Computed values

According to GAM, Cu3LuO12V4 (Im-3) (remark: doubtful: it includes the strain energy of another functional's geometry) has a ΔHf of -1.6 eV per atom.
According to r²SCAN+D3(BJ), C3Ti2W2 (R-3m) has a ΔHf of -0.4 eV per atom.
According to RPA@r²SCAN, Zr3VIn2C2 (P3m1) has a ΔHf of -0.7 eV per atom.
At the SevenNet-l3i5 (machine-learned potential) level, Ag2CuSe4Ti (I-4) shows a ΔHf of -0.4 eV per atom.
At the PET-OMat-S (machine-learned potential) level, Cr3Si-type triniobium aluminide shows a ΔHf of -0.2 eV per atom. Experimentally, it has a formation enthalpy of -77 kJ/mol (powder, 298 K, Knudsen effusion vapour pressure).
According to PBEsol, O3Pd5S5 (Cm) has a ΔHf of -0.3 eV per atom.
At the r2SCAN level, ordered In0.75Ga0.25As0.5Sb0.5 (Pm) (remark: doubtful: it includes the strain energy of another functional's geometry) shows a ΔHf of -0.3 eV per atom.
According to r2SCAN, Co2IrZr3 (P-3m1) (remark: doubtful: it includes the strain energy of another functional's geometry) has a ΔHf of -0.6 eV per atom.
According to PBEsol, Zr8Ru3Zn (P4/mmm) has a ΔHf of -0.4 eV per atom.
According to LDA, AgAlNiTa (F-43m) has a ΔHf of 0.0 eV per atom.
According to optB88-vdW, Ga4Pd2Sc (R-3m) (remark: doubtful: it includes the strain energy of another functional's geometry) has a ΔHf of -0.6 eV per atom.
At the PBEsol level, V6N (P-31m) shows a ΔHf of -0.3 eV per atom.